First-principles data

According to HSE06, Al3Ga5P5As3 (P3m1) has a calculated bandgap energy of 1.92 eV. At the DD-r2SCANH level, Ga4Se3S (P63mc) (+2.4% biaxial strain in the (0001) plane, other dimensions held) shows a calculated bandgap energy of 1.85 eV. According to r2SCAN, GaInCdSe2Te2 (C2) (+2.4% uniaxial strain along [001], other dimensions held) has a calculated bandgap energy of 1.37 eV. At the DD-r2SCANH level, ZnCd3Se4 (P-43m) (at 10 GPa) shows a calculated bandgap energy of 2.43 eV. According to SOGGA, chalcopyrite copper aluminum ditelluride has a calculated bandgap energy of 1.20 eV. Experimentally, CuAlTe2 (I-42d) has a band gap of 2.06 eV (approximate). At the HSE06 level, In2NP (P3m1) (at 0.5 GPa) shows a calculated bandgap energy of 0.00 eV. At the r2SCAN+rVV10+SOC level, SnZnCuAgSe4 (I-4) (remark: doubtful: the gap is so narrow that the bands may be crossed or inverted) shows a calculated bandgap energy of 0.05 eV. Measurements on SnZnCuAgSe4 (alloy, I-4) find a band gap of 1.12 eV (film). At the DSH level, Bi2Ge2O7 (C2/m) (at 12 GPa) shows a calculated bandgap energy of 4.16 eV. According to HSE06, Au2PdBa (R-3m) has a calculated bandgap energy of 0.00 eV. According to HSE06, HgPbSTe (Pmm2) (on the lattice of CdHgSTe) has a calculated bandgap energy of 1.03 eV. At the HSE06 level, CdSb2 (Pna21) shows a calculated bandgap energy of 1.18 eV. According to HSE06, hexagonal tungsten carbide (P-6m2) (+0.8% uniaxial strain along [0001]) has a calculated bandgap energy of 0.00 eV. As measured, unstrained WC (P-6m2) has a band gap of 0 eV (a metal, no gap).